DFT results

Ti2MoNi [#225], at the lattice parameters of Ti2MoAl by LDA → mean density of states in a window of roughly ±0.2 eV centred on EF 0.575 states/eV per atom, ⟨vF⟩ 3.215 10⁵ m/s, max. atomic spin moment ms 0.000 Bohr magnetons
CuSnS3 [#148] by r2SCAN+D3(BJ) → mean atomic volume 20.7 Å^3/atom
In4GaAs2Bi3 [#160] by r²SCAN (remark: metallic, and in good metals electrons carry most of the heat; the lattice part leaves out scattering by electrons, so may be too high) → softest optical mode frequency at q = 0 (negative if unstable) 20.30 cm^-1, phonon thermal conductivity perpendicular to the c-axis at 300 K 3.820 W/m-K
Fe2Ga [#140] by PBEsol+SOC → magnetic moment per atom 1.56 μB/atom
RhZn2In [#119] by GGA-PBEsol (remark: without LO-TO splitting) → ω_max(Γ) 199 cm^-1
In5P2As2Sb [#119] by SOGGA → E_f -0.10 eV/atom
InNbO4 [#12] by HSE06+BSE → binding energy of the first direct exciton 1.030 eV, lowest bright exciton energy 4.564 eV, RI at 589 nm (incl. excitons) 2.160
ZrPt4Sn [#216] by LDA+SOC → computed energy band gap 0.00 eV
CrB-type WB, +1.2% uniaxial deformation along [010] by r²SCAN → softest optical mode frequency at q = 0 (negative if unstable) 147.7 cm^-1
K2PtF6 [#225] by r²SCAN → E_f -2.36 eV/atom [observed: K2PtF6 (P-3m1): formation enthalpy = -2055 kJ/mol (at 298 K, by solution calorimetry)]
GaIn4As5 [#44] by r²SCAN → mean atomic volume 27.3 Å^3/atom
Ba2IrO4 [I4/mmm], +0.5% biaxial strain in the (110) plane by PET-MAD-S 1.6 (machine-learned potential) → strain energy Es 0.534 meV atom⁻¹, mean in-plane stress (negative in compression) 1.039 GPa
TiCo2Al2 [#139], P = 4 GPa by GGA-PBEsol → lattice parameter along the a axis 2.729 angstrom, unit-cell parameter c 17.02 angstrom, crystallographic density Dx 5.758 g cm⁻³, average nearest-neighbor distance ⟨dNN⟩ 2.483 angstrom, shortest bond length from Co to its first coordination sphere 2.383 angstrom, maximum first-shell Co–neighbour separation r_max 2.924 angstrom
Sr2Mg5Ga3 [#38] by HSE → mean density of states in a window of roughly ±0.4 eV centred on EF 0.429 states/eV per atom, Voigt–Reuss–Hill shear modulus 20.48 GPa, isotropic Young's modulus in the Voigt–Reuss–Hill (VRH) scheme 51.83 GPa, highest phonon frequency at q = 0 for the cell used in the calculation 264.8 cm^-1, ν (Hill average) 0.266, longitudinal acoustic velocity (polycrystalline average) 4.438 km/s
In4GaP3As2 [R3m], +1.5% uniaxial strain along [11-20] by r²SCAN → unit-cell parameter c 51.11 angstrom, crystallographic density Dx 4.948 g cm⁻³, average nearest-neighbor distance ⟨dNN⟩ 2.531 angstrom, shortest bond length from Ga to its first coordination sphere 2.449 angstrom, maximum first-shell Ga–neighbour separation r_max 2.521 angstrom, mean ε_trans -0.398 %
AuSn2 [#225] by GGA-PBEsol → mean atomic volume 24.8 Å^3/atom [observed: AuSn2 (Pbca): volume = 23.72 Å³/atom (diffraction)]
CuGaTe2 [#8] by HSEsol → mean density of states in a window of roughly ±0.4 eV centred on EF 0.071 states/eV per atom
ilmenite-type MgSnO3 [R-3] by SevenNet-l3i5 (machine-learned potential) → softest optical mode frequency at q = 0 (negative if unstable) 144.9 cm^-1
Rh2AgGa3 [#123] by SOGGA11 (remark: doubtful: it relaxed to a cell whose proportions differ from the given one's by over 8%) → E_f -0.38 eV/atom
YAlB [#63], at the lattice parameters of YAlC by WC → computed energy band gap 0.00 eV
CaCu4Cd [#216] by HSE → softest optical mode frequency at q = 0 (negative if unstable) 90.06 cm^-1
RbNaZn2P2 [#164] by GGA-PBEsol (remark: without LO-TO splitting) → ω_max(Γ) 332 cm^-1
Cs5CuSbAs [#160] by PET-OMat-S (machine-learned potential) → highest phonon frequency at q = 0 for the cell used in the calculation 229.8 cm^-1, mixing enthalpy with respect to R-3m Cs5CuSb2 and R-3m Cs5CuAs2 -0.332 meV atom⁻¹
PbGe2Te3 [#8], (001)-plane biaxial strain: -2% by SevenNet-0 (machine-learned potential) → mean atomic volume 30.6 Å^3/atom